Ba2NiRhZn6 intermetallic (R-3m) by r²SCAN → volume 21 Å³/atom
Eu3Ga5 intermetallic (Cmcm) by r²SCAN → volume 23 Å³/atom; vs expt.: Eu3Ga5 (Amm2): volume 24.16 Å³/atom (diffraction)
NH4Sn(C2O4)F (P2_1/c) by r2SCAN+rVV10 → volume 11 Å³/atom
Au4PbP10 (gold lead phosphide) (R3m) by r²SCAN → volume 21 Å³/atom
Ag3Al4 intermetallic (R3m) by r²SCAN → volume 16 Å³/atom
C14H18Cl2N2Pd (P-1) by r2SCAN+rVV10 → volume 10 Å³/atom; vs expt.: volume 10.51 Å³/atom (293 K, diffraction)
LaCu4Si2 (lanthanum copper silicide) (Cmmm) by r²SCAN → volume 16 Å³/atom
K2Cu4Sc4S9 (potassium copper scandium sulfide) (C2/m) by r²SCAN → volume 19 Å³/atom
Sc4FeIn intermetallic (C2/c) by r²SCAN → volume 22 Å³/atom
KTlS4 (potassium thallium sulfide) (P1) by r2SCAN+rVV10 → volume 26 Å³/atom
Li3Bi7S12 (lithium bismuth sulfide) (C2/m) by r²SCAN → volume 24 Å³/atom
C22H26CdCl2N6O12 (P-1) by r2SCAN+rVV10 → volume 9 Å³/atom
V6MnRu5 (Immm) by r²SCAN → volume 13 Å³/atom
NbV2Ru3 intermetallic (P4/mmm) by r²SCAN → volume 14 Å³/atom
VZn6 intermetallic (Fm-3m) by r²SCAN → volume 16 Å³/atom
Nb4AuAl intermetallic (Cmmm) by r²SCAN → volume 17 Å³/atom